First-principles data

optB88-vdW predicts that SnSe2 [R-3m, rhombohedral] (remark: without LO-TO splitting) has a highest phonon wavenumber at q = 0 (without LO–TO splitting) of 233 1/cm.
HSE06 predicts that Cd4SSeTe2 [R3m, rhombohedral] (+1% (0001) biaxial strain, out-of-plane dimension fixed) (remark: without LO-TO splitting) has a highest phonon wavenumber at q = 0 (without LO–TO splitting) of 263 1/cm.
HSE06 predicts that Ca3MgCu2 [P4/mmm, tetragonal] (+1% equibiaxial strain in (100)) (remark: without LO-TO splitting) has a highest phonon wavenumber at q = 0 (without LO–TO splitting) of 191 1/cm.
PBEsol gives orthorhombic LaGaO3 [Pnma, orthorhombic] ([100], [010] shear strain component = +2.4%) (remark: without LO-TO splitting) a highest phonon wavenumber at q = 0 (without LO–TO splitting) of 684 1/cm.
r2SCAN predicts that Au2HgGeTe4 [I-42m, tetragonal] (-0.5% axial strain in the [100] direction) (remark: without LO-TO splitting) has a highest phonon wavenumber at q = 0 (without LO–TO splitting) of 207 1/cm.
PBEsol gives LiIBr2 [P63/mmc, hexagonal] (remark: without LO-TO splitting) a highest phonon wavenumber at q = 0 (without LO–TO splitting) of 257 1/cm.
r2SCAN predicts that Al3GaO6 [Pc, monoclinic] (-1% axial strain in the [010] direction) (remark: without LO-TO splitting) has a highest phonon wavenumber at q = 0 (without LO–TO splitting) of 809 1/cm.
LDA gives Pt3AuAl8 [Pm-3m, cubic] (remark: without LO-TO splitting) a highest phonon wavenumber at q = 0 (without LO–TO splitting) of 335 1/cm.
PET-MAD-S 1.6 (machine-learned potential) predicts that CuZnAs [P63mc, hexagonal] (+1.6% equibiaxial strain in (11-20)) (remark: without LO-TO splitting) has a highest phonon wavenumber at q = 0 (without LO–TO splitting) of 228 1/cm.
PET-OMAD-S (machine-learned potential) predicts that Ga3Sb3Te4Se2 [P-1, triclinic] (with the lattice vectors of Ga3Bi3Te4Se2) (remark: without LO-TO splitting) has a highest phonon wavenumber at q = 0 (without LO–TO splitting) of 140 1/cm.
PBEsol gives ZrTaV2Ge2 [P4mm, tetragonal] (remark: without LO-TO splitting) a highest phonon wavenumber at q = 0 (without LO–TO splitting) of 327 1/cm.
rigid-ion Morse (force field) predicts that TiSiO4 [Cmmm, orthorhombic] (remark: without LO-TO splitting) has a highest phonon wavenumber at q = 0 (without LO–TO splitting) of 953 1/cm.
vdW-DF-C09 predicts that PS [C2/c, monoclinic] (under 4 GPa pressure) (remark: without LO-TO splitting) has a highest phonon wavenumber at q = 0 (without LO–TO splitting) of 448 1/cm.
optB88-vdW gives Mg2AuAs [Fm-3m] (remark: without LO-TO splitting) a highest phonon wavenumber at q = 0 (without LO–TO splitting) of 211 1/cm.
PET-OMat-S (machine-learned potential) gives ferroelectric LiNbO3 [R3c] (+0.5% biaxial strain in the (11-20) plane) (remark: without LO-TO splitting) a highest phonon wavenumber at q = 0 (without LO–TO splitting) of 849 1/cm. Measurements on unstrained LiNbO3 (R-3) find a highest zone-centre phonon of 738 cm⁻¹ (powder, Raman scattering).
r2SCAN+D3(BJ) gives SnZnSe2 [R3m] (at 2 GPa) (remark: without LO-TO splitting) a highest phonon wavenumber at q = 0 (without LO–TO splitting) of 255 1/cm.
GFN1-xTB (tight binding) gives Ga5As4Sb [Imm2, orthorhombic] (remark: without LO-TO splitting) a highest phonon wavenumber at q = 0 (without LO–TO splitting) of 230 1/cm.
SevenNet-l3i5 (machine-learned potential) predicts that TiNbNi [Fmmm, orthorhombic] (remark: without LO-TO splitting) has a highest phonon wavenumber at q = 0 (without LO–TO splitting) of 309 1/cm.
r2SCAN+D3(BJ) gives AgAuS [P21/m, monoclinic] (remark: without LO-TO splitting) a highest phonon wavenumber at q = 0 (without LO–TO splitting) of 323 1/cm.
rev-vdW-DF2 gives BiAsTe [C2/m, monoclinic] (under 1 GPa pressure) (remark: without LO-TO splitting) a highest phonon wavenumber at q = 0 (without LO–TO splitting) of 208 1/cm.
PET-OMat-S (machine-learned potential) gives NiAg4Al5 [P4/mmm, tetragonal] (remark: without LO-TO splitting) a highest phonon wavenumber at q = 0 (without LO–TO splitting) of 307 1/cm.
HSE06 predicts that Zr2Zn2GaGe [P-6m2, hexagonal] (remark: without LO-TO splitting) has a highest phonon wavenumber at q = 0 (without LO–TO splitting) of 251 1/cm.
r2SCAN predicts that SnSi5C6 [P31m, trigonal] (remark: without LO-TO splitting) has a highest phonon wavenumber at q = 0 (without LO–TO splitting) of 875 1/cm.
r2SCAN predicts that Sc2InGaO6 [P-3m1] (at 6 GPa) (remark: without LO-TO splitting) has a highest phonon wavenumber at q = 0 (without LO–TO splitting) of 695 1/cm.
PBEsol gives ScTaP2 [I41/amd, tetragonal] (remark: without LO-TO splitting) a highest phonon wavenumber at q = 0 (without LO–TO splitting) of 397 1/cm.
PET-OMat-S (machine-learned potential) gives Sc6Ag4AlIn [I4/mmm, tetragonal] (remark: without LO-TO splitting) a highest phonon wavenumber at q = 0 (without LO–TO splitting) of 267 1/cm.
r2SCAN gives Ga2Al3O8 [C2/m, monoclinic] (-2% equibiaxial strain in (010)) (remark: without LO-TO splitting) a highest phonon wavenumber at q = 0 (without LO–TO splitting) of 813 1/cm.
PBEsol gives TaCr2Mn [F-43m] (+2.4% biaxial strain in the (111) plane) (remark: without LO-TO splitting) a highest phonon wavenumber at q = 0 (without LO–TO splitting) of 280 1/cm.
PBEsol gives CaCdGe [P4/nmm, tetragonal] (with the lattice vectors of CaMgGe) (remark: without LO-TO splitting) a highest phonon wavenumber at q = 0 (without LO–TO splitting) of 185 1/cm.
r2SCAN predicts that CaBi2HfO6 [R3, rhombohedral] (remark: without LO-TO splitting) has a highest phonon wavenumber at q = 0 (without LO–TO splitting) of 659 1/cm.
PET-OMat-S+D3(BJ) (machine-learned potential) gives GeBiTe3 [R-3] (+3% uniaxial strain along [1-100]) (remark: without LO-TO splitting) a highest phonon wavenumber at q = 0 (without LO–TO splitting) of 278 1/cm.
HSE06+D3 predicts that GaSF [R3m, rhombohedral] (under 6 GPa pressure) (remark: without LO-TO splitting) has a highest phonon wavenumber at q = 0 (without LO–TO splitting) of 648 1/cm.